How well do first-principles methods describe Rb2OsBr6 (Fm-3m)?

Lattice constant a: experiment: 10.352 Å (single crystal, 80 K, single-crystal X-ray diffraction); 10.39 Å; 10.427 Å (single crystal, 250 K, single-crystal X-ray diffraction) | calculated: PBEsol 10.33 Å